Simulation summary

[r2SCAN+D4] chromium(III) oxychloride (CrOCl) (Pmmn, #59): unit cell dimension a = 3.183 angstrom, length of lattice vector b = 3.851 angstrom, unit-cell parameter c = 7.756 angstrom [measured: a = 3.179 Å (on the paper's own axes)]
[DFT-r2SCAN] Pt3 Tm1 (Pm-3m, #221): unit cell dimension a = 4.056 angstrom [measured: a = 4.042 Å (ordered Cu3Au type)]
[DFT-HSE06] SmNbO4 (C2/c): unit cell dimension a = 7.180 angstrom, length of lattice vector b = 11.199 angstrom, unit-cell parameter c = 5.134 angstrom, unit cell parameter beta = 131.50 deg [measured: b = 11.18 Å (powder XRD, on the paper's own axes)]
[AM05] Bi7 F11 O5 (C2, #5): unit cell dimension a = 13.494 angstrom, length of lattice vector b = 5.618 angstrom, unit-cell parameter c = 9.203 angstrom, unit cell parameter beta = 95.78 deg [measured: a = 13.524, b = 5.529, c = 9.189 Å (293 K, powder X-ray diffraction, on the paper's own axes)]
[PBE0] Cd2SiO4 (Fddd): unit cell dimension a = 6.045 angstrom, length of lattice vector b = 9.873 angstrom, unit-cell parameter c = 11.808 angstrom [measured: a = 6.011 Å (single crystal, single-crystal X-ray diffraction, on the paper's own axes)]
[r2SCAN0] Li1 O8 W2 Yb1 (P2/c, #13): unit cell dimension a = 4.933 angstrom, length of lattice vector b = 5.842 angstrom, unit-cell parameter c = 10.798 angstrom, unit cell parameter beta = 114.66 deg
[vdW-DF2] CdIn2S4 (Fd-3m): unit cell dimension a = 11.292 angstrom [measured: a = 10.797 Å]
[rev-vdW-DF2] rock-salt SrTe (Fm-3m): unit cell dimension a = 6.656 angstrom [measured: a = 6.659 Å (rock-salt (B1))]
[PBE0] copper (Cu): unit cell dimension a = 3.630 angstrom [measured: a = 3.61 Å (cubic)]
[OFR2] cadmium chromium selenide spinel: unit cell dimension a = 10.708 angstrom [measured: a = 10.755 Å (spinel)]
[vdW-DF3-opt2] lithium zinc phosphide (LiZnP) (F-43m, #216): unit cell dimension a = 5.709 angstrom [measured: a = 5.78 Å (antifluorite type)]
[vdW-DF-cx] rhombohedral bismuth triiodide: unit cell dimension a = 7.510 angstrom, unit-cell parameter c = 20.714 angstrom [measured: a = 7.5, c = 20.65 Å (DO5)]